DFT results

- V3HfO9 [Ama2, orthorhombic]: HSE06 (remark: the magnetic order is undecided) max. atomic moment 0.66 Bohr magnetons, J_s 0.05 T, FM stabilisation energy against the most favourable competing order 0.0 meV per magnetic atom
- HfTiSb [Pnma]: r2SCAN max. atomic moment 0.56 Bohr magnetons, J_s 0.00 T, magnitude of the spin polarisation of the Fermi-level density of states 0.00 %, FM stabilisation energy against the most favourable competing order -6 meV per magnetic atom
- cupromolybdite (Mo2Cu3O9): r2SCAN max. atomic moment 0.68 Bohr magnetons, J_s 0.00 T, FM stabilisation energy against the most favourable competing order -17 meV per magnetic atom [experiment: ordered moment 0.74 μB (for Cu, the largest of the copper sites' moments, at 1.6 K, by neutron diffraction, on a powder)]
- CrSmTeO6 [P-31c, trigonal]: r2SCAN+U (remark: 4f moments left out) max. atomic moment 2.43 Bohr magnetons, J_s 0.00 T, FM stabilisation energy against the most favourable competing order -5 meV per magnetic atom
- CoCaBaN2 [C2/m, monoclinic]: r2SCAN max. atomic moment 1.63 Bohr magnetons, J_s 0.00 T, FM stabilisation energy against the most favourable competing order -135 meV per magnetic atom
- Ni2V4O9 [Cc]: r2SCAN+U max. atomic moment 1.64 Bohr magnetons, FM stabilisation energy against the most favourable competing order -34 meV per magnetic atom
- Mn2TiB4 [Immm, orthorhombic]: r2SCAN max. atomic moment 2.35 Bohr magnetons, J_s 0.90 T, magnitude of the spin polarisation of the Fermi-level density of states 2 %, FM stabilisation energy against the most favourable competing order 24 meV per magnetic atom
- CrTi10Sb5 [I422, tetragonal]: r2SCAN max. atomic moment 2.60 Bohr magnetons, J_s 0.00 T, magnitude of the spin polarisation of the Fermi-level density of states 0.00 %, FM stabilisation energy against the most favourable competing order -52 meV per magnetic atom